First-principles data

Compound & Symmetry & Theory & Result & expt. \\
\hline
GaAl2N3 & Cm, monoclinic & r2SCAN meta-GGA & effective mass of electrons 0.28 m0 & - \\
ScAlCO & P63mc, hexagonal & r2SCAN meta-GGA & E_form -1.93 eV atom⁻¹ & - \\
ordered Mg0.8Zn0.2Se & R3m, rhombohedral & r2SCAN meta-GGA & largest principal value of the r2SCAN BTE lattice thermal conductivity tensor at 300 K 15.54 W/m·K & - \\
MgNi4Al8 & I4/mmm, tetragonal & r2SCAN, from the Fermi surface & average plasma frequency 4.57 eV & - \\
Cs4BaI5(0001) surface & R-3m, rhombohedral & r2SCAN meta-GGA & surface energy per unit area 0.16 J/m^2 & - \\
NbO(AsO4) & P4/n, tetragonal & r2SCAN meta-GGA & computed band gap E_g 3.66 eV & - \\
CaLa2Se4 & I-42d & r2SCAN+rVV10 & largest principal value of the r2SCAN BTE lattice thermal conductivity tensor at 300 K 1.53 W/m·K & - \\
arsenopyrite-type OsAsS & - & a photodiode's simulation (drift-diffusion, with HSE06's gap and AMSET on r2SCAN's bands) & product of 3 dB bandwidth and QE 0.00 GHz; quantum efficiency at a wavelength of 670 nm 0.00 % & - \\
ordered CdTe0.8Se0.2 & I-4, tetragonal & HSE06 hybrid DFT & computed minimum direct band gap 1.52 eV & CdTe0.8Se0.2 (alloy, F-43m): band gap 1.43 eV (photoluminescence) \\
ordered Mg0.2Zn0.8S & P3m1, trigonal & r2SCAN meta-GGA & electronic part of the relative permittivity at the r²SCAN level 5.03 & - \\
Ba2Cr2Ti4O13 & C2/m, monoclinic & r2SCAN+U with independent particles and r2SCAN+U's gap & polarization anisotropy of the absorption onset 0.21 eV; high-frequency dielectric constant ε_∞ in the independent-particle approximation 5.06; optical absorption coefficient α at 589 nm 0.00 per μm; theoretical maximum solar cell efficiency for a film 50 nm thick 2.3 % & - \\
RbCa2Nb3O10 & P4/mmm, tetragonal & HSE06 hybrid DFT & computed band gap E_g 3.07 eV & - \\